| formula | space group | system | theory | remark | cell volume per atom [A^3/atom] | measured |
|---|---|---|---|---|---|---|
| IrCuAl2 | No. 67 | - | PET-OMat-S (machine-learned potential) | - | 13.6 | - |
| SrSn2 | No. 164 | - | PET-MAD-S 1.6 (machine-learned potential) | - | 32.8 | - |
| ZrPd5As | P4/mmm | - | OFR2 | - | 16.1 | - |
| Ca4Sn2SeO7 | No. 6 | - | DFT (LDA) | - | 13.9 | - |
| Ba2SrPbTeS3 | No. 6 | - | DFT-PBEsol | - | 31.3 | - |
| Ti3Mn | Immm | at 6 GPa | DFT-PBEsol | - | 14.1 | - |
| LaYSbTe | No. 160 | - | optB86b-vdW | - | 31.4 | - |
| CsClF6 | No. 166 | under uniaxial strain of +1% in the [11-20] direction | DFT-HSE06 | - | 19.4 | - |
| B2NP | No. 115 | under biaxial strain of +0.8% in the (001) plane | GFN1-xTB (tight binding) | - | 9.0 | - |
| LiSn | No. 10 | - | PBEsol+D3(BJ) | - | 18.8 | volume 20.53 Å³/atom (diffraction) |
| ordered Hg0.8Cd0.2Se0.2Te0.8 | No. 160 | - | GAM | - | 38.0 | - |
| PbZn3S4 | P-43m | - | MACE-MPA-0 (machine-learned potential) | - | 23.6 | - |
| CdMg2Te3 | No. 9 | - | PET-OMat-S (machine-learned potential) | - | 35.1 | - |
| Ba4ZnCd | Cmmm | -4.5% biaxial strain in the (001) plane | PET-OMat-S (machine-learned potential) | - | 42.7 | - |
| ordered Ga0.75Al0.25As0.5Sb0.5 | No. 160 | under uniaxial strain of +2% in the [1-100] direction | DFT-r2SCAN | - | 26.2 | - |
| ScCu2GaO4 | No. 164 | - | DFT-PBEsol | - | 11.8 | - |
| L12 PtNi3 | Pm-3m | +1.5% biaxial strain in the (001) plane | r2SCAN+rVV10 | - | 11.9 | - |
| SrGaPO | P3m1 | - | MACE-MPA-0 (machine-learned potential) | - | 19.6 | - |
| MgGa2SnO6 | No. 146 | - | r2SCAN+D3(BJ) | - | 10.3 | - |
| SrSb2HfO6 | R3 | - | HISS | doubtful | 18.2 | - |
| ScTiRe4 | No. 216 | - | DFT-r2SCAN | - | 16.6 | - |
| ordered SrS0.2Se0.8 | No. 139 | at 1 gigapascals | DFT-r2SCAN | - | 29.6 | - |
| Au3Sn2Pb | No. 155 | - | DFT-PBEsol | - | 23.3 | - |
| NiAl4Sn | No. 123 | - | DFT (LDA) | - | 17.8 | - |
| tetragonal yttrium(III) phosphate | - | - | r2SCAN+rVV10 | - | 11.9 | volume 11.90 Å³/atom (diffraction) |
| LuMoO4Br | No. 2 | - | PET-OMAD-S (machine-learned potential) | - | 17.5 | - |
| CsKNaSb | No. 164 | - | DFT-r2SCAN | - | 41.8 | - |
| Y2HfNiCu2Al3 | No. 38 | - | DFT (LDA) | doubtful: it relaxed to a cell whose proportions differ from the given one's by over 8% | 16.9 | - |
| ordered Ga0.75Al0.25N | No. 215 | - | MS-B86bl | - | 11.3 | - |
| ZnAs (zinc monoarsenide) | No. 2 | - | PET-OMat-S (machine-learned potential) | - | 21.7 | ZnAs (Pbca): volume 19.46 Å³/atom (100 K, diffraction) |
| Rb2CdF2Cl2 | No. 139 | at 4.5 gigapascals | vdW-DF3-opt2 | - | 21.1 | - |
| BaSrCaB2O6 | Cm | - | MACE-MPA-0 (machine-learned potential) | - | 13.8 | - |